Computed values

Compound; Space group; Case; Method; Remark; Result; experiment
HgTe; P3₂21; under biaxial strain of -0.5% in the (0001) plane; DFT-PBE; without LO-TO splitting; top zone-centre optical mode 167 cm⁻¹; HgTe (zinc blende, F-43m): highest zone-centre phonon 116 cm⁻¹ (film, 1.5 K, resonant Raman scattering)
Co2Cu; I4/mcm; -; DFT-PBE; -; "DOS near E_F (about ±0.2 eV) 1.145 states/eV per atom; electron spin polarization in an energy window around E_F -71.82 %; largest atomic spin magnetic moment 1.710 μB"; -
PtNi₃Ge₂Si₂; Pm; +1% [010] uniaxial strain; DFT-PBEsol; -; "maximum first-shell bond length around germanium 2.899 Å; average transverse strain -0.403 %"; -
S; P3₂21; -; DFT-r2SCAN; -; K_0 12 GPa; S (amorphous, glassy): bulk modulus 7.9 GPa (273 K)
TiP; Fm-3m; -; DFT-PBEsol; -; "c44 58.23 GPa; Hill-averaged Poisson ratio 0.250; longitudinal wave velocity of the polycrystalline aggregate 7.804 km/s; transverse wave speed c_T in a polycrystalline solid 4.504 km/s; θ_D from the mean sound velocity 603.8 K"; -
Al₂B₄N₃As₃; Amm2; -; r2SCAN+rVV10; -; ΔH_f -0.1 eV per atom; -
BiSbTe₃; R3m; +0.75% [1-100] uniaxial strain; PET-OMat-S+D3(BJ) (machine-learned potential); -; volume per atom 33 Å³/atom; -
CsBa2AsCl2; P-6m2; -; MACE-MPA-0 (machine-learned potential); without LO-TO splitting; top zone-centre optical mode 154 cm⁻¹; -
Sc₂Ni₂Sn; P4/mbm; -; PW91; -; DOS near E_F (about ±0.2 eV) 0.702 states/eV per atom; -
CdAsTe₃; C2/m; under biaxial strain of -1% in the (001) plane; PBE+D3(BJ); -; calculated band gap E_g 0.0 eV; -
ordered PbZrSe₁.₅Te₁.₅; Amm2; -; DFT-PBEsol; doubtful: the k-mesh, or the interpolation on it, may be too coarse; DOS near E_F (about ±0.2 eV) 0.243 states/eV per atom; -
CdZn3S3Se; P3m1; +3% biaxial strain in the (0001) plane; vdW-DF; -; "ΔE vs. the undeformed cell 12.92 meV per atom; average of the two in-plane principal stresses (tension taken as positive) 2.705 GPa"; -
antifluorite K₂Te; -; sheared by +1.8% between the [001] and [110] axes; SCAN; -; "ΔE vs. the undeformed cell 0.339 meV per atom; τ 0.124 GPa"; -
AuCuSn₂; P-3m1; -; DFT-PBEsol; -; "a 4.225 Å; lattice parameter c 15.83 Å; ρ_calc 10.13 g cm⁻³; ⟨d_NN⟩ 2.660 Å; d_min(Au–first shell) 2.619 Å; maximum first-shell bond length around gold 2.857 Å"; -
Cs2CuF6; Fm-3m; -; vdW-DF-cx; -; volume per atom 18 Å³/atom; volume 19.41 Å³/atom (diffraction)
CsBr; Pm-3m; with the lattice vectors of TlBr; DFT-PBEsol; -; calculated band gap E_g 4.1 eV; unstrained CsBr (CsCl type, Pm-3m): band gap 7.3 eV (mostly low-temperature values)